At the PBEsol level, L12 PdAu3 shows an elastic stiffness constant C44 of 44.21 GPa, a Poisson's ratio νH in the Hill approximation of 0.421, an isotropic aggregate VP of 3.534 km s⁻¹, a polycrystalline transverse sound velocity of 1.308 km s⁻¹ and a θD from the mean sound velocity of 174.3 K.

At the PBE0@PBE level, Y2O3 (R-3c) shows a calculated band gap of 6.92 eV. Measurements on Y2O3 (Ia-3) find a band gap of 5.6 eV (approximate).

At the PBE level, YInAl2N4 (P4/mmm) (remark: doubtful) shows a hole effective mass (harmonic mean over directions) of 0.721 m_e.

At the PBE level, W2Co6P3 (Pmmn) shows a V/N of 11.5 Å³ per atom.

At the LDA level, ScGaTe2H2 (Pmm2) (remark: doubtful: the k-mesh, or the interpolation on it, may be too coarse) shows a DOS near EF (about ±0.2 eV) of 0.214 states/eV per atom.

According to PBE, MnCoB2 (Pmn21) has a formation energy from the elements of -0.42 eV atom⁻¹.

At the GFN1-xTB (tight binding) level, SnPt3SSe7 (P3m1) shows a DOS near EF (about ±0.4 eV) of 0.438 states/eV per atom.

At the rev-vdW-DF2 level, Ge2SbAsTe5 (P3m1) (+1.6% equibiaxial strain in (0001), other strain components zero) shows an E_strained − E_unstrained of 4.853 meV per atom and an average in-plane stress (tensile positive) of 1.634 GPa.

According to MACE-MPA-0 (machine-learned potential), TiTaSi4 (Amm2) has a V/N of 14.5 Å³ per atom.

At the PBEsol level, PbHg2ZnTe4 (Aem2) shows a V/N of 35.5 Å³ per atom.

According to PBE, ordered Ge0.8Si0.2 (Imma) (-3% equibiaxial strain in (010), other strain components zero) has an E_strained − E_unstrained of 23.50 meV per atom and an average in-plane stress (tensile positive) of -5.751 GPa.

According to PBEsol, AgCuS (Cmcm) has a largest Ag–ligand distance in the first coordination shell of 2.416 angstrom.

According to PBE, Hf2N (P4_2/mnm) (under biaxial strain of -2.4% in the (110) plane) has a calculated band gap of 0.00 eV.

According to PBE, LiScCr2O4 (Pmmm) has a V/N of 10.6 Å³ per atom.

According to PBEsol, ordered ZnS0.5Se0.5 (P4/mmm) has a DOS near EF (about ±0.2 eV) of 0.164 states/eV per atom, a VRH shear modulus G of 52.98 GPa, a VRH Young's modulus of 134.2 GPa, an elastic stiffness constant C11 of 163.4 GPa, an elastic stiffness constant C12 of 70.96 GPa and an elastic stiffness constant C13 of 55.02 GPa.

According to MACE-MPA-0 (machine-learned potential), Ga4NPSb2 (R3m) (at p = 1 GPa) has a V/N of 22.4 Å³ per atom.

At the r²SCAN+D3(BJ) level, AlGa5N6 (P-6m2) (remark: doubtful: it includes the strain energy of another functional's geometry) shows a formation energy from the elements of -0.25 eV atom⁻¹.

According to PBEsol, KO3Cl (R3m) has a me* of 1.40 m_e.

At the WC level, NiCu (Cmmm) (at p = 12 GPa) shows a V/N of 10.3 Å³ per atom.

According to PET-OMat-S (machine-learned potential), half-Heusler NiCrSb has a formation energy from the elements of -0.01 eV atom⁻¹.

At the PBE0@PBE level, Sr2LaNbO6 (Pmm2) (under biaxial strain of +1.5% in the (001) plane) shows a calculated minimum vertical band gap of 4.931 eV.

According to PET-OMat-S (machine-learned potential), Ni2InSb (P4/mmm) has a formation energy from the elements of 0.04 eV atom⁻¹.

According to r²SCAN, RuTeSe (Pmn21) has a formation energy from the elements of -0.44 eV atom⁻¹.

According to PBE, LiGaS2 (R3m) has a calculated minimum vertical band gap of 1.623 eV. As measured, LiGaS2 (Pna21) has an optical gap of 4.02 eV (at 80 K, from a Tauc plot of absorption, on a single crystal).

According to PBEsol, Ga-I (uniaxial strain ε = -2.4% along [010]) (remark: without LO-TO splitting) has a highest phonon wavenumber at q = 0 (without LO–TO splitting) of 238 cm^-1. Experiment gives unstrained Ga (Cmce) a highest zone-centre phonon of 246 cm⁻¹ (Raman scattering).

At the MS2 level, Cu3GaO3 (R32) shows a DOS near EF (about ±0.2 eV) of 0.743 states/eV per atom.

At the PET-OMat-S (machine-learned potential) level, PbSnS2 (R-3m) shows a VRH shear modulus G of 26.52 GPa, a VRH Young's modulus of 68.42 GPa, an elastic stiffness constant C11 of 87.76 GPa, an elastic stiffness constant C12 of 30.31 GPa, an elastic stiffness constant C13 of 44.27 GPa and an elastic stiffness constant C33 of 74.80 GPa.

At the revTPSS level, Ti4Nb3Al9 (P4/mmm) (under biaxial strain of -2% in the (001) plane) shows a V/N of 15.7 Å³ per atom.

According to PBE, Ca6Mg17Mn6 (Fm-3m) has a maximum local spin moment of 3.750 Bohr magnetons.

According to PBE, Co (Fm-3m) (under biaxial strain of +1% in the (110) plane) has a DOS near EF (about ±0.2 eV) of 1.209 states/eV per atom, a Fermi-surface average of vF of 3.638 10⁵ m/s, a near-EF spin polarization of -74.46 %, a maximum local spin moment of 1.652 Bohr magnetons, an E_strained − E_unstrained of 2.819 meV per atom and an average in-plane stress (tensile positive) of 4.117 GPa. In the lab, Co (cubic close-packed (fcc), nanocrystalline, Fm-3m) shows an ordered moment of 1.8 μB (film, 21.6 nm, for Co, 300 K, SQUID magnetometry).

At the AM05 level, Co3Ni4Cu3 (P3m1) shows a magnetic moment of 0.69 μ_B/atom.

At the r²SCAN level, ordered Sn0.4Si0.1Ge0.5 (Imm2) (+3% equibiaxial strain in (001), other strain components zero) shows a mean nearest-neighbor separation of 2.622 angstrom, a shortest bond length from Sn to its first coordination sphere of 2.652 angstrom and a largest Sn–ligand distance in the first coordination shell of 2.822 angstrom.